First-principles data

compound & space group & system & functional & remark & calculated band gap [eV] & experiment \\
\hline
triclinic C$_{11}$H$_{13}$ClN$_2$O & P$\bar{1}$ & +1.5% uniaxial deformation along [100], cell otherwise fixed & HSE06+D3 & - & 4.21 & - \\
orthorhombic HgMgSeTe & Pmn2$_1$ & - & hybrid DFT (HSE06) & - & 1.04 & - \\
monoclinic Al$_3$BN$_3$P & Cm & - & DFT (r2SCAN) & doubtful: the gap is so narrow that the bands may be crossed or inverted & 0.14 & - \\
Sr4Ru2CoNiSi4 & P1 & - & HISS & - & 0.00 & - \\
monoclinic Mg$_2$Al & P2$_1$/m & - & hybrid DFT (HSE06) & - & 0.00 & - \\
tetragonal In$_2$GaAlS$_4$ & I$\bar{4}$ & - & DFT (r2SCAN) & - & 1.83 & - \\
triclinic PdPtSe$_2$O$_6$ & P$\bar{1}$ & - & B1WC & - & 2.44 & - \\
Cs3RhF6 & C2/m & -1% uniaxial strain along [010] & B3PW91 & - & 4.79 & - \\
tetragonal Zr$_8$CoNiGa$_2$ & P422 & - & DFT (r2SCAN) & - & 0.00 & - \\
tetragonal Nb$_5$MoCo$_4$ & P4/mmm & - & TM & - & 0.00 & - \\
monoclinic Sn$_3$In$_6$Te$_{11}$Se & Cm & - & r²SCAN+rVV10 & - & 0.00 & - \\
orthorhombic WV$_2$C & Cmcm & uniaxially strained by +1% along [100] & DFT (r2SCAN) & - & 0.00 & - \\
triclinic C$_{14}$H$_{18}$Br$_2$At$_2$N$_2$ & P$\bar{1}$ & uniaxially strained by +1.5% along [100] & hybrid DFT (HSE06) & - & 3.53 & - \\
WZ InP & - & strained +1.5% in shear between [0001] and [1$\bar{1}$00] & RS-DDH & - & 1.20 & InP (P63mc): band gap = 1.42 eV (nanostructure, 300 K, photoluminescence) \\
tetragonal CuBr$_2$ & I$\bar{4}$2d & - & DFT-PBEsol & - & 0.00 & - \\
rhombohedral Ge$_3$Si$_3$N$_8$ & R3 & +3% uniaxial deformation along [0001], cell otherwise fixed & evGW@r²SCAN & - & 5.02 & - \\